{"formula": "vacancy-ordered double perovskite Rb2PdCl6", "measured": "volume = 27.69 Å³/atom (diffraction)", "xc": "SevenNet-l3i5+D3(BJ) (machine-learned potential)", "volume [Å³/atom]": 27.0}